## CdGa2O4 (Fd-3m), on the lattice of CdIn2O4
DFT-PBEsol results
remark: doubtful
mean high-frequency relative permittivity: 5.962
direction-averaged n(0): 2.442

## Ga<sub>4</sub>InMgSe<sub>8</sub> (F-43m)
WC results
theoretical energy gap: 0.00 eV

## ordered Rb<sub>0.75</sub>K<sub>0.25</sub>H (Pm-3m)
PET-OMAD-S (machine-learned potential) results
volume: 25.4 Å^3/atom

## PtAg2Cu3 (P2/m)
HISS results
density of states within about 0.2 eV of the Fermi energy: 0.215 states/eV per atom

## MoPd<sub>3</sub> (Pmmn)
AM05 results
density of states within about 0.2 eV of the Fermi energy: 0.745 states/eV per atom

## Ga<sub>2</sub>SSn (I-42d)
DFT-HSE06 results
theoretical energy gap: 0.76 eV

## ordered Mg<sub>0.5</sub>Zn<sub>0.5</sub>SiSb<sub>1.5</sub>P<sub>0.5</sub> (P1), ε_[001] = -0.8%, uniaxial
DD-r2SCANH results
theoretical smallest direct gap: 1.325 eV

## L10 RhV
DFT (LDA) results
volume: 12.9 Å^3/atom
experimental value: volume = 13.58 Å³/atom (diffraction)

## Sr2GaO4 (I4/mmm)
TPSS results
remark: doubtful: the average over energy may be far from the value at the Fermi level itself, and can even change the other way
density of states within about 0.2 eV of the Fermi energy: 1.346 states/eV per atom

## lithium tellurite (P321)
r2SCAN+D3(BJ) results
hole effective mass (harmonic mean over directions): 2.244 m0

## strontium peroxide (Pna2<sub>1</sub>)
DFT-PBEsol results
volume: 14.5 Å^3/atom
experimental value: SrO2 (I4/mmm): volume = 13.76 Å³/atom (diffraction)

## CaMg<sub>2</sub>O<sub>8</sub>P<sub>2</sub> (P-3)
DFT-PBEsol results
lowest zone-centre optic mode frequency (negative when imaginary): 80.15 cm-1
mean high-frequency relative permittivity: 2.539
direction-averaged n(0): 1.594
Δn (n<sub>e</sub> − n<sub>o</sub>): 0.002

## CuLa<sub>2</sub>Sc (P4mm), using the La<sub>2</sub>ScAg cell parameters
DFT-PBEsol results
in-plane ρλ product: 10.31 10⁻¹⁶ Ω m²
ρ<sub>0</sub> × λ (∥ c): 17.48 10⁻¹⁶ Ω m²

## ordered Ga<sub>0.75</sub>Al<sub>0.25</sub>N (R3m), ε_[11-20] = -1.6%, uniaxial
DFT-PBEsol results
volume: 11.1 Å^3/atom

## rhodium (P6<sub>3</sub>/mmc)
PET-MAD-S 1.6 (machine-learned potential) results
volume: 13.8 Å^3/atom
experimental value: Rh (Fm-3m): volume = 13.75 Å³/atom (diffraction)

## CaO<sub>4</sub>Ru (I4<sub>1</sub>/a)
DFT-HSE06 results
lowest zone-centre optic mode frequency (negative when imaginary): 89.93 cm-1